{"formula": "orthorhombic Al3NP2", "sg": "Imm2", "case": "at 20 GPa", "xc": "MS2", "computed smallest direct gap [eV]": 0.190}
{"formula": "Ba2TcH7", "sg": "Cm", "xc": "HSE06", "lowest optical phonon at the zone centre (negative if imaginary) [cm⁻¹]": 46.29}
{"formula": "trigonal RbCdAlBr6", "sg": "P312", "xc": "r²SCAN", "static dielectric constant": 6.7}
{"formula": "monoclinic AgZnInS3", "sg": "Cm", "xc": "HISS+SOC", "computed smallest direct gap [eV]": 2.130}
{"formula": "ZrTeHBr", "sg": "R3m", "case": "on the lattice of ZrTeHI", "xc": "rVV10", "lowest optical phonon at the zone centre (negative if imaginary) [cm⁻¹]": 95.16}
{"formula": "orthorhombic ZrMo3B4", "sg": "Pmm2", "xc": "HSE06", "remark": "doubtful: it includes the strain energy of another functional's geometry", "formation energy [eV per atom]": -0.63}
{"formula": "orthorhombic InGaPSb", "sg": "Pmm2", "case": "-1.5% uniaxial strain along [100]", "xc": "r²SCAN", "volume [Å³ per atom]": 26.9}
{"formula": "SrSi2-type barium disilicide", "case": "+1.2% biaxial strain in the (001) plane", "measured": "BaSi2 (orthorhombic, Pnma): highest zone-centre phonon = 486 cm⁻¹ (film, Raman microscopy)", "xc": "PBEsol+D3(BJ)-ATM+SOC", "remark": "without LO-TO splitting", "highest zone-center phonon [cm⁻¹]": 389}
{"formula": "cubic LaWF6", "sg": "Fm-3m", "xc": "SevenNet-0 (machine-learned potential)", "lowest optical phonon at the zone centre (negative if imaginary) [cm⁻¹]": 51.20}
{"formula": "Au2AsPO8", "sg": "C2", "xc": "r2SCAN+D3(BJ)-ATM", "highest zone-centre vibration of the computed cell [cm⁻¹]": 1037, "energy of mixing from AuPO4 and AuAsO4 in the C2/c structure [meV/atom]": 3.607}
{"formula": "orthorhombic Ag2InCl3", "sg": "Immm", "xc": "HSE06+BSE", "refractive index at 589 nm with excitons": 2.317}
{"formula": "rhombohedral Hf2Ta3Pt", "sg": "R-3m", "xc": "r²SCAN", "lowest optical phonon at the zone centre (negative if imaginary) [cm⁻¹]": 82.93}
{"formula": "Li3TaSe3S", "sg": "Cm", "xc": "PET-OMAD-S (machine-learned potential)", "remark": "without LO-TO splitting", "highest zone-center phonon [cm⁻¹]": 404}
{"formula": "tetragonal W2MoSi", "sg": "P42/mmc", "case": "on the lattice of V2MoSi", "xc": "r²SCAN", "mean distance to the nearest neighbour [Å]": 2.440, "mean distance from the W site to its 14 nearest neighbours [Å]": 2.764}
{"formula": "cubic aluminum nitride", "sg": "Fm-3m", "case": "+3.6% shear strain between [110] and [001]", "measured": "AlN (F-43m): smallest direct gap = 5.93 eV (film, spectroscopic ellipsometry)", "xc": "TPSSh", "computed smallest direct gap [eV]": 6.505}
{"formula": "hexagonal ordered Ge0.5Si0.5C", "sg": "P-6m2", "xc": "GFN1-xTB (tight binding)", "remark": "doubtful: it relaxed to a cell whose proportions differ from the given one's by over 8%", "volume [Å³ per atom]": 18.2}
{"formula": "tetragonal TaRuRh2", "sg": "P4/mmm", "xc": "HISS", "computed band gap [eV]": 0.00}
{"formula": "rhombohedral VFeF6", "sg": "R-3", "xc": "HSE06", "remark": "without LO-TO splitting", "highest zone-center phonon [cm⁻¹]": 645}
{"formula": "monoclinic NaSr2LaTe4", "sg": "P2/m", "xc": "HSE06", "computed smallest direct gap [eV]": 1.681}
{"formula": "cubic Pd7Cd", "sg": "Fm-3m", "case": "-1.2% uniaxial strain along [110]", "xc": "GFN1-xTB (tight binding)", "volume [Å³ per atom]": 15.9}
{"formula": "NbNi3", "sg": "Pmmn", "case": "-1.6% biaxial strain in the (010) plane", "xc": "HSE06", "density of states within about 0.2 eV of the Fermi level [states/eV per atom]": 0.409, "energy relative to the unstrained cell [meV/atom]": 8.569, "mean in-plane stress, positive in tension [GPa]": -7.144}
{"formula": "Sc2GeS", "sg": "I-42d", "xc": "r²SCAN", "computed band gap [eV]": 0.52}
{"formula": "hcp calcium", "sg": "P63/mmc", "measured": "Ca (FCC, Fm-3m): Young's modulus = 20.7 GPa (298 K); Ca (Fm-3m): shear modulus = 8 GPa", "xc": "PBEsol", "density of states within about 0.4 eV of the Fermi level [states/eV per atom]": 1.503, "shear modulus (Hill average) [GPa]": 9.47, "Young's modulus (Hill average) [GPa]": 24.20, "elastic constant C11 [GPa]": 31.11, "elastic constant C12 [GPa]": 14.50, "elastic constant C13 [GPa]": 7.46}
{"formula": "tetragonal Ta4N3", "sg": "I4/mmm", "case": "+0.8% uniaxial strain along [001]", "xc": "PET-OMat-S (machine-learned potential)", "remark": "without LO-TO splitting", "highest zone-center phonon [cm⁻¹]": 606}
{"formula": "cotunnite-type lead bromide", "sg": "Pnma", "case": "at 2 GPa", "xc": "r²SCAN", "remark": "without LO-TO splitting", "highest zone-center phonon [cm⁻¹]": 153}
{"formula": "orthorhombic IrPS", "sg": "Pmn21", "xc": "PBEsol", "lowest optical phonon at the zone centre (negative if imaginary) [cm⁻¹]": 130.8, "mean electronic relative permittivity": 14.49, "mean lattice thermal conductivity at 300 K [W/(m K)]": 62.24, "mean lattice thermal conductivity at 300 K with a single isotope of each element [W/(m K)]": 63.70, "long-wavelength refractive index (mean over directions)": 3.807}
{"formula": "tetragonal KNaLi2Se2", "sg": "P4mm", "xc": "SevenNet-l3i5 (machine-learned potential)", "elastic constant C44 [GPa]": 9.93, "Poisson's ratio (Hill average)": 0.289, "longitudinal speed of sound in a polycrystal [km/s]": 3.900, "transverse speed of sound in a polycrystal [km/s]": 2.124, "elastic Debye temperature [K]": 248.6}
{"formula": "FeNi2ZnN", "sg": "P4/mmm", "xc": "r²SCAN", "largest spin moment on one atom [μB]": 2.448}
{"formula": "orthorhombic Al3Cu2Ni", "sg": "Imma", "xc": "r²SCAN", "density of states within about 0.4 eV of the Fermi level [states/eV per atom]": 0.281, "shear modulus (Hill average) [GPa]": 73.00, "Young's modulus (Hill average) [GPa]": 183.4, "highest zone-centre vibration of the computed cell [cm⁻¹]": 372.4, "energy of mixing from AlCu and AlNi in the P6/mmm structure [meV/atom]": -14.92, "Poisson's ratio (Hill average)": 0.256}
{"formula": "orthorhombic ordered GaAs0.8Sb0.2", "sg": "Imm2", "xc": "PET-OMAD-S (machine-learned potential)", "shear modulus (Hill average) [GPa]": 36.17, "Young's modulus (Hill average) [GPa]": 90.32, "Poisson's ratio (Hill average)": 0.248, "Vickers hardness (empirical estimate) [GPa]": 5.462, "longitudinal speed of sound in a polycrystal [km/s]": 4.484, "transverse speed of sound in a polycrystal [km/s]": 2.594}
{"formula": "orthorhombic ordered Al0.4In0.6N", "sg": "Imm2", "xc": "PBEsol", "bulk modulus [GPa]": 159}
{"formula": "tetragonal FrTl2NbSe4", "sg": "I-42m", "xc": "PBEsol", "static dielectric constant": 14.8}